Simulation summary

DFT-HSE06 gives CrWO4 (C2/m) a volume per atom of 10 Å³ per atom.
r2SCAN+rVV10 predicts that rhombohedral As$_{2}$S$_{3}$ (R$\bar{3}$m) has a volume per atom of 20 Å³ per atom. In the lab, As2S3 (P21/c) shows a volume of 23.14 Å³/atom (diffraction).